## Al₃PAsSb in No. 156
DFT-PBE results
formation energy per atom: -0.37 eV per atom

## Cs₂GeI₆ in No. 225, under uniaxial strain of -3.6% in the [110] direction, other dimensions fixed
DFT-PBEsol results
lowest Γ-point phonon frequency excluding acoustic modes (imaginary reported as negative): 22.05 1/cm

## HfZr5N6 in P2/m, -1.2% biaxial strain in the (001) plane
PET-OMat-S (machine-learned potential) results
volume: 11.9 A^3/atom

## Ge₃Si₃N₈ in No. 146, -1.6% biaxial strain parallel to (0001)
DFT (LDA) results
calculated smallest direct gap: 3.478 eV

## Ga2BAl3N6 in P31m, -1% biaxial strain in the (0001) plane
PET-OMAD-S (machine-learned potential) results
volume: 9.7 A^3/atom

## potassium hexafluorosilicate in No. 225, -0.5% biaxial strain parallel to (111)
DFT (LDA) results
volume: 13.0 A^3/atom
expt.: unstrained K2SiF6 (Fm-3m): volume = 14.95 Å³/atom (298 K, diffraction)

## AuPb₂Sn₂ in No. 37, +2% biaxial strain parallel to (001)
DFT-r2SCAN results
length of lattice vector a: 6.881 angstrom
lattice constant b: 12.34 angstrom
unit-cell edge length c: 6.550 angstrom
ρ: 10.14 g/cm3
average nearest-neighbor distance: 2.938 angstrom
shortest bond length from Au to its first coordination sphere: 2.883 angstrom

## MgCdZn₂S₄ in No. 156, -0.75% biaxial strain parallel to (0001)
DFT-r2SCAN results
ε_⊥ (normal to the (0001) plane): 0.542 %